DFT results

| Compound | Space group | Case | Functional | Remark | Result | lab value |
|---|---|---|---|---|---|---|
| spinel Co3Se4 | Fd-3m | - | r2SCAN+rVV10 | - | formation energy per atom -0.35 eV/atom | Co0.75Se (alloy, γ): formation enthalpy = -71.4 kJ/mol (873 K result recalculated to 298 K with estimated heat capacity, isopiestic vapour pressure) |
| PbPo | Fm-3m, cubic | - | the RPA on a second structure type (on r2SCAN's orbitals) | - | zinc-blende relative energy ΔEZB (RPA) 315 meV per atom | - |
| L21 ThAu2In (211) surface | - | - | DFT (r2SCAN) | - | surface energy σ 1.04 J m-2 | - |
| AgGaGeTe4 | I-4, tetragonal | - | r2SCAN+rVV10 | - | shear elastic modulus 18 GPa; modulus of elasticity in tension 47 GPa | - |
| Mg6TiO8 | Fm-3m, cubic | - | hybrid DFT (HSE06) | - | calculated min. direct gap 5.59 eV; ρ_calc 3.57 g/cm^3; energy relative to the most stable decomposition products 29 meV per atom | - |
| NdMgAsO | P4/nmm | (103) surface | r2SCAN+rVV10 | may be polar | surface energy σ 1.12 J m-2 | - |
| BeMoO4 | I-4, tetragonal | - | DFT (r2SCAN) | - | ρ_calc 2.45 g/cm^3; energy relative to the most stable decomposition products 13 meV per atom; cohesive energy 5.82 eV/atom | - |
| ScGeSe3 | Cmc21, orthorhombic | - | DFT (r2SCAN) | - | formation energy per atom -1.02 eV/atom | - |
| Co7Si | Fm-3m, cubic | - | DFT (r2SCAN) | - | formation energy per atom -0.07 eV/atom | - |
| Mn2Fe3 (311) surface | C2/c, monoclinic | - | DFT (r2SCAN) | - | E_vac − EF 4.08 eV | - |
| PtBe4Al | F-43m, cubic | - | DFT (r2SCAN) | - | B0 166 GPa | - |
| Na4Sn3S8 | C2/c, monoclinic | - | r2SCAN+rVV10 | - | ρ_calc 3.26 g/cm^3; energy relative to the most stable decomposition products 42 meV per atom; cohesive energy 3.54 eV/atom | density = 3.23 g/cm³ (monoclinic) |
| Sc4HfN4 | I4/m | - | DFT (r2SCAN) | - | magnetization M 0.00 Bohr magnetons per atom | - |
| Cu2V2O7 | P-1 | - | G0W0@HSE06 | - | smallest direct QP gap between same-spin bands from one-shot GW on HSE06 4.32 eV; splitting between majority- and minority-spin conduction band edges in HSE06-based G0W0 0.00 eV; QP energy gap Eg from HSE06-based G0W0 4.23 eV; VBM spin splitting (G0W0, HSE06 starting point) 0.00 eV | Cu2V2O7 (C2/c): band gap = 1.91 eV (optical absorption edge) |
| stannite Cu2ZnSiS4 | I-42m | - | DFT (r2SCAN) | - | formation energy per atom -0.68 eV/atom | - |
| cubic LiI | - | nonmagnetic calculation | DFT (r2SCAN) | - | ρ_calc 4.07 g/cm^3; cohesive energy 2.78 eV/atom | LiI (Fm-3m): density = 4.061 g/cm³ (single crystal, 298 K), cohesive energy = 129.7 kcal/mol, or 2.812 eV per atom (298 K) |